1. ZrPbO₃ in #74: optPBE-vdW calculated band gap 2.27 eV
2. perovskite NiLaO₃ in #167: HSEsol calculated band gap 0.00 eV [experimental value: band gap 0 eV (a metal, no gap)]
3. scheelite-type WSrO₄, uniaxial [110] strain of -1.5%: SOGGA calculated band gap 4.47 eV
4. SiGe in P-3m1, +0.75% biaxial strain in the (0001) plane: DFT-HSE06 calculated band gap 0.70 eV [experimental value: Si0.5Ge0.5 (alloy, amorphous): optical gap 1.43 eV (film, hydrogenated a-Si,Ge:H, about 50 at.% Ge, magnetron sputtered, Tauc plot)]